Simulation summary

## zinc blende gallium arsenide (F-43m)
Tersoff (force field) results
volume: 22.6 Å³ per atom
measured: volume = 22.59 Å³/atom (diffraction)

## SnZrSi2O8 (Pmmm)
rigid-ion Morse (force field) results
volume: 10.4 Å³ per atom

## SnGeSi4 (Imm2)
DFT (PBEsol) results
volume: 22.5 Å³ per atom

## rock-salt NaBr (Fm-3m)
r2SCAN meta-GGA results
volume: 26.2 Å³ per atom
measured: volume = 26.65 Å³/atom (305 K, diffraction)

## WMoS2Se2 (Cm)
PBE+D3(BJ) results
volume: 18.6 Å³ per atom

## ordered Sn0.75Si0.25 (Imm2)
DFT (PBEsol) results
volume: 30.7 Å³ per atom

## elpasolite K2LiAlF6 (Fm-3m)
DFT (PBE) results
volume: 12.7 Å³ per atom
measured: volume = 12.06 Å³/atom (diffraction)

## Bi2Ta3NbGe4Sb2 (I4mm)
DFT (PBE) results
volume: 20.4 Å³ per atom